Measurements on K2NaBP2 (C2/m) find a volume of 27.16 Å³/atom (diffraction). Calculations on K2NaBP2 (C2/m) with r2SCAN yield a volume of 27.1 A^3/atom.
Calculations on mercury zinc oxide (HgZnO2) (C2/c, No. 15) with r2SCAN yield a volume of 14.1 A^3/atom.
Calculations on cesium calcium fluoride (Cs3Ca2F7) (I4/mmm, No. 139) with r2SCAN yield a volume of 20.2 A^3/atom.
Calculations on Li4Ni3Fe3Sn2O16 (Cm) with r2SCAN+U yield a volume of 10.1 A^3/atom.